How well do first-principles methods describe C12H10Co2O11S2 (C2/c)?

Volume: calculated: r2SCAN+rVV10 10.17 Å³/atom | lab: 10.50 Å³/atom (173 K, diffraction)